Calculated properties

r²SCAN gives half-Heusler VNiAs in F-43m a computed band gap of 0.00 eV.
HSEsol predicts that cubic SnO2 in Fd-3m has a computed band gap of 3.44 eV. In the lab, SnO2 (P42/mnm) shows a band gap of 3.6 eV (300 K, optical).
HSE03 predicts that tetragonal CoLiCsF4 in P4/mmm (at p = 1.5 GPa) has a computed band gap of 0.00 eV.
PBE predicts that vacancy-ordered double perovskite ZrCs2Cl6 has a computed band gap of 3.71 eV. Measurements on ZrCs2Cl6 (Fm-3m) find an optical gap of 4.77 eV (nanostructure, UV-visible absorption onset).
PBE0@PBE gives trigonal ZnHgCd2Se4 in P3m1 a computed band gap of 1.63 eV.
PBEsol predicts that Ga2NP in P3m1 (+1.5% biaxial strain in the (0001) plane) has a computed band gap of 0.00 eV.
GW (G₀W₀@PBE) gives tetragonal AlPO4 in I-4 (-1% (001) biaxial strain) a computed band gap of 9.11 eV. In the lab, unstrained AlPO4 (phase not stated) shows an optical gap of 8.1 eV.
PBE predicts that YBi2 in Cmce (+3.6% shear strain between [001] and [100]) has a computed band gap of 0.00 eV.